| Compound | Space group | System | measured | Functional | Remark | Result |
|---|---|---|---|---|---|---|
| Pt2AuAg | P2/m | +1.8% shear strain between [010] and [001] | - | LDA | - | average DOS within approximately ±0.2 eV of the Fermi level 0.473 states/eV per atom; elastic strain energy 0.808 meV/atom; shearing stress (τ) 0.932 GPa |
| hcp Ag | P63/mmc | +3% biaxial strain in the (0001) plane | - | GGA-PBEsol | - | average DOS within approximately ±0.2 eV of the Fermi level 0.285 states/eV per atom; average v_F 13.00 10⁵ m/s; average in-plane stress (tensile positive) 5.169 GPa |
| Ba3C | P6_3/mcm, no. 193 | - | - | GGA-PBEsol | - | average DOS within approximately ±0.2 eV of the Fermi level 0.867 states/eV per atom |
| MoSeTe | - | sheet | - | r²SCAN | doubtful | electron affinity (EA) 3.41 eV |
| InB7P8 | P-6m2, no. 187 | - | - | GFN1-xTB (tight binding) | - | mean atomic volume 17.3 Å^3/atom |
| Li2ZrF6 | P-31m | +1% biaxial strain in the (0001) plane | - | GGA-PBEsol | - | lowest zone-center optical phonon frequency (negative if imaginary) 159.7 1/cm; average high-frequency dielectric constant 2.353; n_∞ (orientational average) 1.534; extraordinary minus ordinary refractive index 0.008 |
| BaZrO3 | Cmmm, no. 65 | with the lattice vectors of PbZrO3 | unstrained BaZrO3 (perovskite, Pm-3m): band gap 5.0 eV (powder, optical spectroscopy) | HSE06@PBE | - | calculated band gap 4.90 eV |
| cubic SrZrO3 | Pm-3m | - | - | GW (G₀W₀@PBE) | - | calculated band gap 4.88 eV |